DFT results

When K2ZnPbO4 (space group P2/m) is calculated with GGA-PBEsol (remark: without LO-TO splitting), the highest-frequency Γ mode without LO–TO splitting is 497 cm⁻¹.
We ran r²SCAN on orthorhombic K₄Cu₄SeS₃ (space group #44) (under biaxial strain of +2.4% in the (010) plane) (remark: without LO-TO splitting) and found that its highest-frequency Γ mode without LO–TO splitting is 278 cm⁻¹.
When Y2CoPtB (space group P4/mmm) (-1.5% biaxial strain in the (110) plane) is calculated with r²SCAN (remark: without LO-TO splitting), the highest-frequency Γ mode without LO–TO splitting is 817 cm⁻¹.
When TiPt5P (space group P4/mmm) (+0.75% shear strain between [110] and [001]) is calculated with MACE-MPA-0 (machine-learned potential) (remark: without LO-TO splitting), the highest-frequency Γ mode without LO–TO splitting is 314 cm⁻¹.
We ran GGA-PBEsol on tetragonal BaCu₂As₂ (space group #129) (shear strain of +2.4% between the [001] and [100] directions) (remark: without LO-TO splitting) and found that its highest-frequency Γ mode without LO–TO splitting is 199 cm⁻¹.
When orthorhombic Ag₂AsS₃ (space group #44) (-4.5% biaxial strain parallel to (100), zero out-of-plane strain) is calculated with PET-OMat-S (machine-learned potential) (remark: without LO-TO splitting), the highest-frequency Γ mode without LO–TO splitting is 370 cm⁻¹.
When rhombohedral CsOsF₆ (space group #166) is calculated with GGA-PBEsol (remark: without LO-TO splitting), the highest-frequency Γ mode without LO–TO splitting is 664 cm⁻¹.
When Sr2PbO4-type Cd₂SnO₄ (shear strain of +2.4% between the [001] and [010] directions) is calculated with GGA-PBEsol (remark: without LO-TO splitting), the highest-frequency Γ mode without LO–TO splitting is 588 cm⁻¹.
We ran rVV10 on monoclinic HfTeSe (space group #12) (under biaxial strain of +0.75% in the (100) plane) (remark: without LO-TO splitting) and found that its highest-frequency Γ mode without LO–TO splitting is 190 cm⁻¹.
When orthorhombic TeO₂ (space group #41) is calculated with HSE06+D3(BJ) (remark: without LO-TO splitting), the highest-frequency Γ mode without LO–TO splitting is 664 cm⁻¹. Experimentally, TeO2 (P43212) has a highest zone-centre phonon of 786 cm⁻¹ (single crystal, 85 K, Raman scattering).
When tetragonal PdNi₂Ga (space group #123) is calculated with GGA-PBEsol (remark: without LO-TO splitting), the highest-frequency Γ mode without LO–TO splitting is 267 cm⁻¹.
When orthorhombic V₃B₄ (space group #71) is calculated with r²SCAN (remark: without LO-TO splitting), the highest-frequency Γ mode without LO–TO splitting is 910 cm⁻¹.
We ran PET-OMAD-S (machine-learned potential) on tetragonal Ta₂Ti (space group #139) (remark: without LO-TO splitting) and found that its highest-frequency Γ mode without LO–TO splitting is 212 cm⁻¹.
When trigonal Hf₂SnSSe₅ (space group #156) (uniaxial strain ∥ [11-20]: +2.4%) is calculated with rVV10 (remark: without LO-TO splitting), the highest-frequency Γ mode without LO–TO splitting is 275 cm⁻¹.
When tetragonal MgSO₄ (space group #82) is calculated with BLYP (remark: without LO-TO splitting), the highest-frequency Γ mode without LO–TO splitting is 1023 cm⁻¹. Experiment gives MgSO4 (Pnma) a highest zone-centre phonon of 1256 cm⁻¹ (powder, Raman spectroscopy).
When hexagonal LiMgSb (space group #186) is calculated with GGA-PBEsol (remark: without LO-TO splitting), the highest-frequency Γ mode without LO–TO splitting is 272 cm⁻¹.